Calculated properties

Crystal & Symmetry & System & Functional & Result & lab value \\
\hline
Ba1 Bi1 Cl1 Mg1 & P4/nmm & - & LDA & density of electronic states g(E) within roughly 0.2 eV on either side of the Fermi level 0.282 states/eV per atom & - \\
wüstite (iron(II) oxide) & - & +2.25% shear strain between [110] and [001] & PBE & density of electronic states g(E) within roughly 0.2 eV on either side of the Fermi level 0.662 states/eV per atom; mean carrier speed at the Fermi energy 3.057 10⁵ m/s; spin polarization near E_F -99.52 %; maximum atom-resolved spin moment 3.462 Bohr magnetons; strain energy per atom 0.484 meV atom⁻¹; shear stress τ 0.724 GPa & FeO (Fm-3m): ordered moment = 4.03 μB (for Fe, for the composition Fe₀.₉₉O, at 8 K, by neutron diffraction, on a powder) \\
AuCdIn8 & C222 & - & PW91 & density of electronic states g(E) within roughly 0.2 eV on either side of the Fermi level 0.417 states/eV per atom & - \\
Bi1 S4 V1 & P2/m & on the lattice of BiVSe4 & PBE+D3(BJ) & density of electronic states g(E) within roughly 0.2 eV on either side of the Fermi level 0.438 states/eV per atom; spin polarization near E_F 52.17 %; maximum atom-resolved spin moment 0.365 Bohr magnetons & - \\
MoReSe3S & - & sheet, +2.4% uniaxial strain along a shortest lattice vector & LDA & density of electronic states g(E) within roughly 0.2 eV on either side of the Fermi level 0.543 states/eV per atom & - \\
Li1 Pd2 Sn1 & Fm-3m & - & rev-vdW-DF2 & density of electronic states g(E) within roughly 0.2 eV on either side of the Fermi level 0.400 states/eV per atom; mean carrier speed at the Fermi energy 8.678 10⁵ m/s; Hill shear modulus 23.15 GPa; E_Hill 65.12 GPa; elastic modulus C11 122.2 GPa; elastic modulus C12 112.8 GPa & - \\
Au & Fm-3m & - & PBEsol & density of electronic states g(E) within roughly 0.2 eV on either side of the Fermi level 0.284 states/eV per atom; mean carrier speed at the Fermi energy 13.36 10⁵ m/s; Hill shear modulus 23.99 GPa; E_Hill 68.82 GPa; elastic modulus C11 193.4 GPa; elastic modulus C12 166.6 GPa & shear modulus = 27 GPa (fcc), Young's modulus = 78 GPa (fcc), C11 = 189 GPa (fcc), C12 = 169.7 GPa (single crystal, 0 K) \\
Co1 Cu2 Ni1 & Pmmm & - & PBEsol & density of electronic states g(E) within roughly 0.2 eV on either side of the Fermi level 1.198 states/eV per atom; mean carrier speed at the Fermi energy 2.432 10⁵ m/s; spin polarization near E_F -67.14 %; maximum atom-resolved spin moment 1.618 Bohr magnetons & - \\